DFT results

1. Lu2CuGa8 (P4/mmm, #123): r2SCAN electronic density of states near the Fermi level (within about 0.4 eV) 0.340 states/eV per atom
2. ordered RuSn0.25Si0.75 (R3, #146), lattice parameters set to Ru4GeSi3 values: HSE06@PBE (remark: doubtful: the step to a band edge, which was taken from another method's bands, may not hold here) theoretical band gap 0.3 eV
3. Mg2ScTaO6 (P4/mmm): r2SCAN a-axis length 3.943 Å, cell length c 8.025 Å, crystallographic density Dx 4.930 g/cm³, mean nearest-neighbor separation 2.068 Å
4. WCo3Si8 (Cmmm, #65): PET-OMat-S (machine-learned potential) bulk elastic modulus 152 GPa
5. VWN2Se2 (P4/mmm), +3% biaxial strain in the (001) plane, other dimensions held: PBE+D3(BJ) maximum atom-resolved spin moment 1.157 μ_B, strain energy per atom 44.40 meV/atom, average of the two in-plane principal stresses (tension taken as positive) 15.80 GPa
6. GeSiC (Imm2, #44), biaxial ε∥ = +2%, (001) plane: LDA electronic density of states near the Fermi level (within about 0.2 eV) 0.050 states/eV per atom
7. Bi2Te3 (dibismuth tritelluride), isolated sheet: PBE ionisation energy 5.4 eV
8. NaLiSn4As4 (P2/m), +0.8% biaxial strain in the (001) plane: r2SCAN theoretical band gap 0.0 eV
9. AlNbAs2Br2, isolated sheet: r2SCAN (remark: doubtful) ionisation energy 5.6 eV
10. ordered Mg0.5Zn2.5P2 (P-42m, #111): PBE enthalpy of formation -0.1 eV per atom
11. AlSb (aluminium antimonide) (F-43m, #216), lattice parameters set to GaSb values: PBE shear modulus (VRH average) 28.87 GPa, VRH-averaged elastic modulus E 72.94 GPa, elastic modulus C11 78.34 GPa, elastic modulus C12 37.86 GPa, elastic modulus C44 36.63 GPa; vs experimental value: unstrained AlSb (F-43m): shear modulus = 31.9 GPa, Young's modulus = 83 GPa (polycrystal, 298 K), C12 = 44.27 GPa (single crystal, 300 K), C44 = 41.6 GPa (300 K); unstrained AlSb (cubic, F-43m): C11 = 87.7 GPa
12. Pb2Bi2Se5 (P-3m1): rev-vdW-DF2 mean atomic volume 29 Å³ per atom
13. NbMo2S3Se3 (P3m1, #156): r²SCAN+D3(BJ) a-axis length 3.292 Å, cell length c 18.61 Å, crystallographic density Dx 5.873 g/cm³, mean nearest-neighbor separation 2.466 Å, smallest first-neighbour distance of niobium 2.446 Å, longest Nb bond length in the first coordination shell 2.574 Å
14. KNaPbN2 (P-4m2), +1.5% uniaxial strain along [110]: PBE average strain perpendicular to the loading direction -0.246 %
15. LaTaO4 (lanthanum orthotantalate) (P2/c, #13), +1% strain along [001], no Poisson relaxation: PET-OMat-S (machine-learned potential) (remark: without LO-TO splitting) maximum zone-center phonon frequency (no LO-TO splitting) 762 cm⁻¹; vs experimental value: unstrained LaTaO4 (P21/c): highest zone-centre phonon = 832 cm⁻¹ (polycrystal, 97.5% dense, infrared reflectivity fit)
16. ordered HgS0.5Se0.5 (P-4m2, #115), +1% strain applied along the [001] axis: PBE strain energy per atom 0.174 meV/atom, uniaxial tensile stress (negative in compression) 0.228 GPa